Calculated properties

Calculations on monoclinic Tl$_2$HgCdInTa$_3$O$_{14}$ (C2/c) with r²SCAN+rVV10 yield a calculated direct gap E$_g$^dir of 1.37 eV.

With r²SCAN+rVV10, we obtain for trigonal ZnGa$_2$Ge$_2$Te$_2$S (P$\bar{3}$m1) a volume of 25.7 Å3/atom.

Calculations on monoclinic dialuminum triselenide (Al$_2$Se$_3$) (Cc) with DFT-HSE06 yield a calculated direct gap E$_g$^dir of 2.92 eV and a calculated energy gap including spin-orbit interaction of 2.88 eV. Experiment gives Al2Se3 (Cc) a band gap of 3.1 eV and a band gap of 3.1 eV (α, monoclinic).

With RPBE, we obtain for a (001) slab of tetragonal Pd$_5$PbSb (I4/mmm) (remark: relaxed again to a volume 11% larger than its try's) an adsorption energy of atomic oxygen at the GGA-RPBE level of 1.46 eV, a RPBE E$_{ad}$(OH) of 0.56 eV and a RPBE adsorption energy of O relative to that of OH of 0.91 eV.

Calculations on TiO2 (I4/mmm) with DFT-r2SCAN yield a ΔH$_f$ of -3.28 eV atom⁻¹. When TiO2 (phase not stated) is measured, the formation enthalpy is -944.7 kJ/mol (298 K).

With DFT-r2SCAN, we obtain for monoclinic CuMg$_{13}$HfTaMo$_4$N$_{20}$ (P2$_1$) a total magnetic moment per atom of 0.00 μ_B/atom.

With DFT-r2SCAN, we obtain for triclinic YNb$_3$O$_6$ (P$\bar{1}$) a density of 5.95 g/cm3 and an E$_{coh}$ per atom of 6.86 eV atom⁻¹.

Calculations on a (001) slab of monoclinic Ag$_2$Te$_2$S (C2/m) with RPBE (remark: relaxed again to a c axis 28% longer than its try's) yield an adsorption energy of atomic oxygen at the GGA-RPBE level of 1.76 eV.